GaAlPSb (space group Pm, #6); HSE03; computed max. energy gap near EF: 0.540 eV; computed ε(lowest unoccupied) − ε(highest occupied): 0.540 eV
ordered Mg0.25Cd0.75Te (space group Pmm2, #25), cadmium-site manganese (site 1 of 2), 1 out of 12; SOGGA11; computed max. energy gap near EF: 1.825 eV; computed ε(lowest unoccupied) − ε(highest occupied): 1.825 eV
cinnabar-type HgSe (space group P3221), Pb substituting for Hg, 1 in 12; DD-RSH-CAM; computed max. energy gap near EF: 1.176 eV; computed ε(lowest unoccupied) − ε(highest occupied): 1.176 eV [lab value: undoped HgSe (F-43m): band gap 0.0 eV (zero-gap material)]
Sr2CaMoO6 (space group P21/c), Mg substituting for Ca, 1 in 4; hybrid DFT (HSE06); computed max. energy gap near EF: 3.773 eV; computed ε(lowest unoccupied) − ε(highest occupied): 3.773 eV [lab value: undoped Sr2CaMoO6 (P21/c): band gap 2.7 eV (powder, diffuse reflectance)]